| Compound | Space group | experimental value | Method | Result |
|---|---|---|---|---|
| BaPo | Fm-3m | density 6.3 g/cm³ (halite type) | hybrid DFT (HSE06) | theoretical least direct gap 2.58 eV; theoretical band gap with spin-orbit coupling 1.29 eV; density 6.19 g/cm³; energy above competing phases -269 meV/atom |
| BaP3 | C2/m | - | hybrid DFT (HSE06) | theoretical least direct gap 0.61 eV |
| HfSnO4 | Cmmm | - | hybrid DFT (HSE06) | theoretical least direct gap 4.12 eV; theoretical band gap with spin-orbit coupling 4.12 eV |
| tetragonal Li2ZnSiSe4 | I-4 | - | r2SCANh | theoretical least direct gap 3.89 eV; theoretical band gap with spin-orbit coupling 3.80 eV; density 3.88 g/cm³; energy above competing phases -15 meV/atom |
| orthorhombic Bi2Sn2S5 | Pnma | - | hybrid DFT (HSE06) | theoretical least direct gap 1.32 eV |
| rhombohedral ZnGaAsS | R3m | - | hybrid DFT (HSE06) | theoretical least direct gap 1.98 eV |
| CaLaAlO4 | Cmcm | - | hybrid DFT (HSE06) | theoretical least direct gap 4.76 eV |
| PbPo | Fm-3m | - | hybrid DFT (HSE06) | theoretical least direct gap 0.70 eV |
| rhombohedral GeSb2Te4 | R-3m | density 6.467 g/cm³ (stable, layered, calculated from lattice parameters) | HSE06+D3 | theoretical least direct gap 0.18 eV; density 6.78 g/cm³; energy above competing phases 0 meV/atom |
| orthorhombic YMoN3 | Pna21 | - | hybrid DFT (HSE06) | theoretical least direct gap 2.16 eV |
| Sr4V4O11 | R-3m | - | hybrid DFT (HSE06) | theoretical least direct gap 2.16 eV; theoretical band gap with spin-orbit coupling 2.12 eV |
| orthorhombic MgZnO2 | Pmc21 | MgZnO2 (alloy, P63mc): band gap 4.5 eV (film) | hybrid DFT (HSE06) | theoretical least direct gap 3.84 eV; density 4.26 g/cm³; energy above competing phases 40 meV/atom |
| orthorhombic BiMoO4 | Pna21 | - | hybrid DFT (HSE06) | theoretical least direct gap 0.57 eV |
| LaPtI | P-3m1 | - | hybrid DFT (HSE06) | theoretical least direct gap 1.53 eV |
| monoclinic Zn2Si2SbAs3 | C2 | - | hybrid DFT (HSE06) | theoretical least direct gap 1.39 eV |
| orthorhombic AgAl3As2Te2 | Fmm2 | - | hybrid DFT (HSE06) | theoretical least direct gap 1.79 eV |
| orthorhombic Cd2ZnSe3 | Cmc21 | Cd2ZnSe3 (alloy, P63mc): band gap 1.99 eV (295 K, photoluminescence) | hybrid DFT (HSE06) | theoretical least direct gap 1.82 eV |
| triclinic LiMoS2 | P-1 | - | hybrid DFT (HSE06) | theoretical least direct gap 1.63 eV |
| Al5P3Se3 | Pmm2 | - | hybrid DFT (HSE06) | theoretical least direct gap 1.75 eV; theoretical band gap with spin-orbit coupling 1.66 eV; density 3.11 g/cm³; energy above competing phases 13 meV/atom |
| tetragonal InAlSb2 | P-4m2 | - | HSEsol | theoretical least direct gap 1.33 eV; theoretical band gap with spin-orbit coupling 1.06 eV; density 5.13 g/cm³; energy above competing phases 7 meV/atom |
| 1:2 ordered perovskite Ba3MgNb2O9 | - | density 6.236 g/cm³ (1:2 ordered hexagonal perovskite, theoretical density from lattice parameters) | r2SCANh | theoretical least direct gap 4.35 eV; theoretical band gap with spin-orbit coupling 4.13 eV; density 6.22 g/cm³; energy above competing phases -58 meV/atom |
| trigonal Al4C2SeS | P3m1 | - | hybrid DFT (HSE06) | theoretical least direct gap 3.95 eV |
| rhombohedral Ba3Al3P5 | R-3c | - | hybrid DFT (HSE06) | theoretical least direct gap 2.20 eV |
| tetragonal Cu2MgSnTe4 | I-42m | - | hybrid DFT (HSE06) | theoretical least direct gap 0.93 eV |